Computed values

| Formula | Symmetry | Case | lab value | Method | Remark | Result |
|---|---|---|---|---|---|---|
| NiSeO3 | Pnma, orthorhombic | -1.5% (001) biaxial strain | - | r2SCAN | not the ground state; doubtful | electron effective mass m* 2.22 m_e |
| CSi5 | C222, orthorhombic | - | - | r2SCAN | - | first-shell Si bond distance (max.) 2.340 angstrom |
| WMo2O8 | P-3m1, trigonal | - | - | r2SCAN+rVV10 | - | mean atomic volume 15.1 Å^3/atom |
| Cr6IrRh | Pm-3, cubic | -2% (001) biaxial strain | - | PBEsol | - | density of states within about 0.2 eV of the Fermi energy 1.473 states/eV per atom; elastic strain energy 16.78 meV atom⁻¹; average in-plane normal stress (+ tensile, − compressive) -11.47 GPa |
| C6H23N3NiO7Te | P-1, triclinic | - | - | rVV10 | - | heat of formation -0.50 eV per atom |
| Cs2TlCl5 | I4mm, tetragonal | [110] axis strained uniaxially by +0.75% | - | LAK | - | hole effective mass mh* harmonically averaged over directions 2.067 m_e; elastic strain energy 0.040 meV atom⁻¹; uniaxial tensile stress (negative in compression) 0.086 GPa |
| baddeleyite-type TaNO | - | P = 20 GPa | TaNO (P21/c) at ambient pressure: volume = 10.76 Å³/atom (diffraction) | SevenNet-0 (machine-learned potential) | - | mean atomic volume 10.2 Å^3/atom |
| Ir2AgZn5 | I4/mmm, tetragonal | [100] axis strained uniaxially by +0.5% | - | PBEsol | - | density of states within about 0.2 eV of the Fermi energy 0.384 states/eV per atom; elastic strain energy 0.212 meV atom⁻¹; uniaxial tensile stress (negative in compression) 0.930 GPa |